Simulation summary

Crystal  Space group  Case  Method  Result  experiment
CO2  Pa-3  +1.5% uniaxial strain along [110]  HSE06+D3  calculated direct gap Eg,dir 8.542 eV  -
MgWN2  P63/mmc  -  MN12-SX  calculated direct gap Eg,dir 2.556 eV  -
TaO2  P21/c  -  HSE06 hybrid DFT  calculated direct gap Eg,dir 1.364 eV  TaO2 (P42/mnm): band gap = 0.3 eV (film, spectroscopic ellipsometry)
MgIn₂GeN₄  #25  -  HISS  calculated direct gap Eg,dir 1.711 eV  -
CuGaTi2O6  R3  -2.4% biaxial strain in the (10-10) plane  HSE06 hybrid DFT  calculated direct gap Eg,dir 2.083 eV  -
AlGa₄NP₄  #160  -4.5% biaxial strain in the (0001) plane, other dimensions held  HSE06 hybrid DFT  calculated direct gap Eg,dir 0.791 eV; strain energy per atom 61.19 meV/atom; average of the two in-plane principal stresses (tension taken as positive) -13.04 GPa  -
RbSeO₂F  #11  -  HSE06 hybrid DFT  calculated direct gap Eg,dir 5.219 eV  -
Si₈H₁₉AlCl₂N₂  #4  -  rVV10  calculated direct gap Eg,dir 3.146 eV  -
HfTiSnS₆  #156  -  r2SCAN+rVV10  calculated direct gap Eg,dir 0.844 eV  -
SrPbW₂Se₈  #82  -  PBE0  calculated direct gap Eg,dir 2.066 eV  -
Na₂HgSnS₂Te₂  #42  -  HSE06 hybrid DFT  calculated direct gap Eg,dir 0.972 eV  -
SrCa2PbTe4  P2/m  -  TASK  calculated direct gap Eg,dir 3.255 eV  -
Sr3CdPtO6  R-3c  -  r2SCAN meta-GGA  calculated direct gap Eg,dir 2.883 eV  -
ZnInSbTe  #160  -  HSE06 hybrid DFT  calculated direct gap Eg,dir 0.946 eV  -
Pb₆SSeTe₄  #8  -1% biaxial strain in the (100) plane  HSE06 hybrid DFT  calculated direct gap Eg,dir 0.940 eV; strain energy per atom 2.024 meV/atom; average of the two in-plane principal stresses (tension taken as positive) -1.016 GPa  -
Pb₂CdHgSe₄  #121  -  HSEsol  calculated direct gap Eg,dir 1.196 eV  -